Computed values

GaAgSTe in I2_12_12_1 by SevenNet-l3i5 (machine-learned potential) -> bulk modulus K 45 GPa
gray selenium, ε = +3% along [0001], all other strain components zero by MVS -> calculated band gap 1.30 eV [measured: unstrained Se (P3121): band gap 1.8 eV (298 K)]
antiperovskite Sc3AlC in Pm-3m by DFT-PBEsol (remark: doubtful: the average over energy may be far from the value at the Fermi level itself, and can even change the other way) -> electronic density of states near the Fermi level (within about 0.4 eV) 0.452 states/eV per atom
Zn4PbSe5 in Imm2 by DFT-PBEsol -> effective mass of electrons 0.67 m0
SnPt3 in P6_3/mmc, in the unit cell of Ni3Sn by DFT-r2SCAN -> electron-phonon resistivity at 300 K 7.6 μΩ-cm [measured: SnPt3 (Pm-3m): resistivity 162 μΩ cm (film, 60 nm, 295 K, DC transport on a Hall bar)]
InFe3 in Pm-3m by MACE-MPA-0 (machine-learned potential) -> Voigt–Reuss–Hill shear modulus 66.96 GPa, Hill-averaged Young's modulus 174.8 GPa, second-order elastic constant C11 197.6 GPa, second-order elastic constant C12 125.1 GPa, second-order elastic constant C44 100.9 GPa, Poisson's ratio (Hill) 0.305
ZnCu2Mn2Hf in Imm2 by DFT-r2SCAN -> electronic density of states near the Fermi level (within about 0.4 eV) 0.753 states/eV per atom, maximum phonon frequency at Γ (simulation cell) 356.5 cm-1
ordered Cd0.25Zn0.75O in R3m, -0.8% isotropic strain within the (11-20) plane by r²SCAN+D3(BJ)-ATM -> volume per atom 12.6 Å3/atom
GaLiSSe in I2_12_12_1 by DFT-r2SCAN -> static dielectric constant 7.7
Pb3BaSe4 in Cmmm by DFT-PBEsol -> E_f -0.91 eV per atom
Ga2SnTe in I-42d by PBEsol+D3 -> volume per atom 28.9 Å3/atom
Nb4N3 in R-3m by r²SCAN+SOC -> electronic density of states near the Fermi level (within about 0.2 eV) 0.437 states/eV per atom